Calculated properties

DFT (r2SCAN) run on V₄BC₂ [Cmcm] finished: volume = 9.8 Å³ per atom
r²SCAN+rVV10 run on Rb₄AcU₃Te₈ (rubidium actinium uranium telluride) [R-3m] finished: volume = 40.1 Å³ per atom
DFT (r2SCAN) run on BaBi(SeO3)2Cl [Cmc21] finished: volume = 16.8 Å³ per atom
DFT (r2SCAN) run on Y2B5 [P21/c] finished: volume = 12.5 Å³ per atom
DFT (r2SCAN) run on La₃CoIn intermetallic [Pm-3m] finished: volume = 29.8 Å³ per atom
DFT (r2SCAN) run on Sr₂CaPd₆PtB₂ [R-3m] finished: volume = 17.2 Å³ per atom
r²SCAN+U run on V₃O₅F [P2/m] finished: volume = 10.2 Å³ per atom
r²SCAN+rVV10 run on Sr₃O₂Cl₂ [C2/m] finished: volume = 24.2 Å³ per atom
DFT (r2SCAN) run on MgSc₃S₄ (magnesium scandium sulfide) [I4/mmm] finished: volume = 17.7 Å³ per atom
DFT (r2SCAN) run on Sc2ZrAs [Cmcm] finished: volume = 21.0 Å³ per atom
r²SCAN+rVV10 run on CeNdBr₅ (cerium neodymium bromide) [P2₁/m] finished: volume = 31.1 Å³ per atom
r²SCAN+rVV10 run on FeNb3Se10 [Pm] finished: volume = 22.1 Å³ per atom
DFT (r2SCAN) run on Nb₃Co₆Si₂ (niobium cobalt silicide) [Im-3m] finished: volume = 12.4 Å³ per atom
r²SCAN+U+rVV10 run on CdInVCl6 [C2] finished: volume = 27.1 Å³ per atom
DFT (r2SCAN) run on ordered Hf₀.₂₅Zr₀.₇₅P [Pm-3m] finished: volume = 18.3 Å³ per atom
DFT (r2SCAN) run on CuNbO₃ (copper niobium oxide) [R-3c] finished: volume = 11.0 Å³ per atom [experiment: CuNbO3 (C2/m): volume = 13.54 Å³/atom (diffraction)]
r²SCAN+rVV10 run on KSn₂P₂ (potassium tin phosphide) [R-3m] finished: volume = 26.0 Å³ per atom
DFT (r2SCAN) run on Na2PbOsO6 [C2/m] finished: volume = 13.6 Å³ per atom
r²SCAN+rVV10 run on C₁₄H₁₃F₂N₃O₂S [P-1] finished: volume = 9.5 Å³ per atom
r²SCAN+rVV10 run on Pb(XeF₂)₃(PF₆)₂ [C2/m] finished: volume = 15.8 Å³ per atom
DFT (r2SCAN) run on SrPd₄Pt intermetallic [Cmmm] finished: volume = 18.6 Å³ per atom
r²SCAN+U run on GaV2O6 [P42nm] finished: volume = 9.8 Å³ per atom
r²SCAN+rVV10 run on Cs₂K₅O₂Cl₃ [I4/mmm] finished: volume = 29.6 Å³ per atom
DFT (r2SCAN) run on Y₂AgZn₃ intermetallic [Fmmm] finished: volume = 20.5 Å³ per atom
DFT (r2SCAN) run on La₂TiIr₃Ge₄ (lanthanum titanium iridium germanide) [P-4m2] finished: volume = 19.2 Å³ per atom
DFT (r2SCAN) run on ScTi₄Ni₅ intermetallic [P4/mmm] finished: volume = 13.9 Å³ per atom
r²SCAN+rVV10 run on Cs₂ReIBr₅ [I4mm] finished: volume = 35.0 Å³ per atom
DFT (r2SCAN) run on Y₃Au₄Zn₇ intermetallic [C2/m] finished: volume = 18.4 Å³ per atom
r²SCAN+rVV10 run on ScZrSb2 [R-3m] finished: volume = 24.8 Å³ per atom
r²SCAN+U run on CaMn₃O₆ (calcium manganese oxide) [Cmc2₁] finished: volume = 11.5 Å³ per atom [experiment: CaMn3O6 (P21/c): volume = 10.85 Å³/atom (diffraction)]
r²SCAN+rVV10 run on Rb₂KTl₃Cl₆ (rubidium potassium thallium chloride) [C2/m] finished: volume = 32.9 Å³ per atom
DFT (r2SCAN) run on Cm₃Re₂O₁₀ [C2/m] finished: volume = 12.7 Å³ per atom